Computed values

In (indium) (space group No. 229) by MACE-MPA-0 (machine-learned potential) -> total-energy difference E − E_I-43m -3.03 meV/atom
MgZnTe2 (space group R3m) by PBE -> theoretical density 4.479 g cm⁻³, mean nearest-neighbour distance 2.714 Å, length of lattice vector a 4.477 Å, c-axis length 22.10 Å, mean bond length between the Mg site and its 4 nearest neighbours 2.788 Å
Rb2SrPbBr6 (space group No. 14) by PET-OMat-S (machine-learned potential) -> volume per atom 40.0 Å^3/atom
MoCo3Ge4 (space group No. 146) by r2SCAN (remark: doubtful: it includes the strain energy of another functional's geometry) -> heat of formation 0.00 eV atom⁻¹
WCoCuAl (space group No. 99), +1% uniaxial strain along [100] by r2SCAN -> volume per atom 12.7 Å^3/atom
Sr2CoWS6 (space group No. 225) by PBE -> volume per atom 20.8 Å^3/atom
SiO2 (silicon dioxide) (space group No. 227), +2.4% uniaxial strain along [111], other dimensions held by HSE06@PBE -> calculated VBM–CBM gap 7.01 eV; vs experiment: unstrained SiO2 (phase not stated): band gap = 8.8 eV (approximate value)
3R-molybdenum disulphide (space group No. 160), at 2 GPa by PET-OMat-S+D3(BJ) (machine-learned potential) -> softest optical mode frequency at q = 0 (negative if unstable) 287.1 1/cm
PbV2O6 (lead metavanadate) (space group No. 62) by PBEsol -> length of lattice vector a 9.771 Å, unit-cell parameter b 3.620 Å, c-axis length 12.69 Å, theoretical density 5.994 g cm⁻³, mean nearest-neighbour distance 1.806 Å, min. O–1NN distance 1.615 Å; vs experiment: a = 9.771, b = 3.684, c = 12.713 Å (on the paper's own axes), density = 5.88 g/cm³
SrRuO3 (SRO) (space group No. 140), +1.5% biaxial strain in the (110) plane, other dimensions held by PBEsol -> total magnetic moment per atom 0.34 μB per atom; vs experiment: unstrained SrRuO3 (perovskite): saturation moment per atom = 0.32 μB (approximate, ground state)
SnZnS2 (space group No. 123) by LDA (remark: doubtful) -> N(E) within ~0.2 eV of EF 0.322 states/eV per atom
Cu3Au-type ScPt3 by AM05 -> VRH Poisson's ratio 0.290, polycrystalline P-wave velocity 4.693 km s⁻¹, shear sound speed (polycrystalline) 2.551 km s⁻¹, Debye temperature ΘD from the average sound velocity 340.9 K